Computed values

HSE06@PBE run on GaAlPSb [R3m], (11-20) surface, 4.1 Å film finished: calculated direct band gap = 2.340 eV
r²SCAN run on magnesium lead sulfide (MgPbS₂) [Pmmn], (0 1 0) face, 8.5 Å thin film finished: calculated direct band gap = 1.853 eV
HSE06 run on antiferrodistortive TiSrO₃ finished: calculated direct band gap = 3.475 eV [experimental value: band gap 3.26 eV (perovskite, single crystal, 3 K, optical absorption)]
HSEsol run on HfPtSSe3 [Cm], sheet, 2 layers finished: calculated direct band gap = 1.766 eV
HSE06@PBE run on strontium tin oxide (SrSnO₂) [P2₁/m] finished: calculated direct band gap = 2.794 eV
revPBE+D3(BJ) run on Si₂CO₂ [I-4m2], sheet, layer count 2 finished: calculated direct band gap = 2.797 eV
LDA run on hafnium zirconium sulfide (Hf₂ZrS₆) [P-31m], sheet, layer count 2 finished: calculated direct band gap = 1.436 eV
HSE06@PBE run on hafnium oxide (HfO₂) [P4₂/nmc], (1 0 0) face, 8.9 Å thin film finished: calculated direct band gap = 4.953 eV [experimental value: bulk HfO2 (phase not stated): smallest direct gap 5.9 eV]
HSE06@PBE run on Al₄GaP₄As (0 1 0) surface [Cm], 7.9 Å thin film finished: calculated direct band gap = 2.278 eV
PBE run on NbVO5 [Cm], (010) surface, 5.5 Å film finished: calculated direct band gap = 1.873 eV
HSE06@PBE run on 1T-SnSe2 [P-3m1], sheet, 5 layers finished: calculated direct band gap = 1.453 eV [experimental value: bulk SnSe2 (CdI2 type, P-3m1): smallest direct gap 1.62 eV (single crystal, 300 K, forbidden direct transitions, optical absorption edge)]
HSE06@PBE run on SnPb₂S₂Se [P3m1] finished: calculated direct band gap = 0.459 eV
WC run on indium gallium phosphide (InGa₂P₃) [Imm2], (0 1 0) face, 11.8 Å thin film finished: calculated direct band gap = 1.437 eV
PBEsol run on rock-salt MgS [Fm-3m], (001) surface, 15.5 Å film finished: calculated direct band gap = 3.034 eV
PBE0@PBE run on clinoenstatite-type MgGeO₃ finished: calculated direct band gap = 5.425 eV [experimental value: MgGeO3 (Pbca): optical gap 5.68 eV (polycrystal, 295 K, diffuse reflectance)]
PBEsol run on BiSb, (11-20) film, about 9 Å thick finished: calculated direct band gap = 0.384 eV